According to hybrid DFT (HSE06), Y4Au3Li [P4/mmm, No. 123] (remark: without LO-TO splitting) has a highest Γ-point phonon frequency of 332 cm-1.
At the optB86b-vdW level, LiNaGa2S4 [I-4] shows a ΔH_f of -1.09 eV/atom.
At the DFT (r2SCAN) level, SnGeO4 [Pmmm, No. 47] (+4.5% axial strain along [100] at fixed cross-section) (remark: without LO-TO splitting) shows a highest Γ-point phonon frequency of 814 cm-1.
At the r2SCAN+SOC level, fergusonite lutetium tantalate [C2/c, No. 15] (biaxial ε_∥ = -2.4%, (001) plane) shows a computed VBM–CBM gap of 4.38 eV.
According to DFT (LDA), In2Ga2AlAs5 [R3m, No. 160] has a ΔH_f of -0.29 eV/atom.
At the DFT (r2SCAN) level, MnP-type nickel monosilicide (biaxial ε_∥ = +1.5%, (001) plane) shows an electronic density of states near the Fermi level (within about 0.2 eV) of 0.243 states/eV per atom, a strain energy E_s of 4.983 meV per atom and an average in-plane stress (tensile positive) of 4.530 GPa.
According to hybrid DFT (HSE06), Pb5SnS4Se2 [P-3m1, No. 164] (biaxial ε_∥ = +2.4%, (11-20) plane) has a computed E_g^dir of 0.731 eV.
At the DFT (r2SCAN) level, K3Au3P2 [R-3m, No. 166] (remark: doubtful) shows an effective mass of electrons of 0.35 m_0.
At the r2SCAN+SOC level, CaPdGe [P63/mmc, No. 194] shows an electronic density of states near the Fermi level (within about 0.2 eV) of 0.492 states/eV per atom.
According to DFT-PBEsol, Pd4Ni [I4/mmm, No. 139] (uniaxial strain ∥ [110]: +1%) has a volume per atom of 13.8 Å³ per atom.
At the HSE06+BSE level, Mg2PN3 [Cmc21] shows an exciton binding energy (lowest direct state) of 0.743 eV, an E_X (lowest bright state) of 5.316 eV and a refractive index at 589 nm including excitonic effects of 2.068.
According to PET-OMat-S+D3(BJ) (machine-learned potential), Mg2SnGeN4 [Pmn21, No. 31] has a bulk elastic modulus of 138 GPa.
At the N12 level, Be2Zn [Fd-3m, No. 227] shows a ΔH_f of 0.10 eV/atom.
According to DFT (r2SCAN), Sc5C [R-3m, No. 166] has an electronic density of states near the Fermi level (within about 0.2 eV) of 1.384 states/eV per atom, a modulus of rigidity (Hill average) of 30.48 GPa, a Young's modulus E in the Hill approximation of 79.36 GPa, an elastic stiffness constant C11 of 136.3 GPa, an elastic stiffness constant C12 of 48.61 GPa and an elastic stiffness constant C13 of 25.69 GPa.
According to CHGNet 0.3.0 (machine-learned potential), YGe3 [Cmcm, No. 63] (uniaxial strain ∥ [010]: +1%) has a frequency of the lowest Γ-point optical mode (negative values denote imaginary frequencies) of -63.83 cm-1.
According to vdW-DF3-opt2, GeSi5C2 [Amm2, No. 38] (3 GPa) has a computed VBM–CBM gap of 0.00 eV.
At the hybrid DFT (HSE06) level, Cd3Hg2S4Te [R3m, No. 160] shows a computed VBM–CBM gap of 0.00 eV.
At the DFT-PBEsol level, Cd2Zn3S4Se [Imm2] shows a ΔH_f of -0.71 eV/atom.
At the DFT (LDA) level, AlGaSb2 [P-4m2, No. 115] (remark: doubtful: it includes the strain energy of another functional's geometry) shows a GaSb–AlSb mixing energy (F-43m endmembers as reference) of 5.218 meV per atom.
At the PET-MAD-S 1.6 (machine-learned potential) level, SnGe5N8 [F-43m, No. 216] (biaxial ε_∥ = +0.8%, (001) plane) shows a mean phonon thermal conductivity κ_ph at a temperature of 300 K of 27.36 W/(m K), a 300 K lattice thermal conductivity (LTC) transverse to the c axis of 26.80 W/(m K), a κ_L along the c axis at 300 K of 28.46 W/(m K) and an average κ_L at 300 K (isotopically pure) of 28.68 W/(m K).
At the DFT-PBEsol level, Cd2HgZnS4 [Pmm2, No. 25] shows a harmonic average of the effective mass of holes over crystal directions of 0.248 m_0, a modulus of rigidity (Hill average) of 20.21 GPa, a Young's modulus E in the Hill approximation of 54.91 GPa, a Hill-averaged Poisson ratio of 0.358 and a longitudinal wave velocity of the polycrystalline aggregate of 4.075 km/s.
According to r2SCAN50, Rb4Au4SeS3 [Imm2, No. 44] has a computed VBM–CBM gap of 5.27 eV.
According to DFT-PBEsol, CdAlSbTe [R3m] (remark: without LO-TO splitting) has a highest Γ-point phonon frequency of 300 cm-1.
According to DFT-PBEsol, V2MoO8 [Cmm2, No. 35] (uniaxial strain ∥ [001]: +2%) has a strain energy E_s of 0.578 meV per atom and a longitudinal stress in uniaxial tension (+) or compression (−) of 0.655 GPa.
At the r2SCAN+SOC level, AlGeP [P3m1, No. 156] shows a ΔH_f of -0.44 eV/atom.
At the SevenNet-l3i5 (machine-learned potential) level, Pd3InC [Pm-3m] shows a longitudinal wave velocity of the polycrystalline aggregate of 4.411 km/s, a polycrystalline shear wave velocity of 1.489 km/s and a Debye temperature from elastic constants of 204.3 K.
At the r2SCAN+D3(BJ) level, HfZr2S6 [P-31m, No. 162] shows a highest zone-center phonon frequency of the computed cell of 328.8 cm-1.
According to DFT-PBEsol, CsKRb2Br4F4 [Amm2, No. 38] has an effective mass of electrons of 1.09 m_0.
At the DFT-PBEsol level, NaCu2PSe2S2 [Fmm2, No. 42] shows a static dielectric constant of 11.0.
Measurements on CdO (rocksalt, Fm-3m) find a highest zone-centre phonon of 262 cm⁻¹ (infrared measurements). According to DFT (r2SCAN), cadmium oxide [R3m, No. 160] (remark: without LO-TO splitting) has a highest Γ-point phonon frequency of 460 cm-1.
According to hybrid DFT (HSE06), NbNi5 [F-43m, No. 216] (2 GPa) has a volume per atom of 11.4 Å³ per atom.
According to DFT-PBEsol, Ti2Mn2AlGa3 [I4mm, No. 107] has a theoretical density of 6.565 g cm⁻³, an average nearest-neighbour interatomic distance of 2.625 angstrom, an a-axis length of 3.879 angstrom, a lattice parameter c of 14.85 angstrom, an avg. distance from Al to its 12 NNs of 2.714 angstrom and an avg. distance from Ga to its 12 NNs of 2.703 angstrom.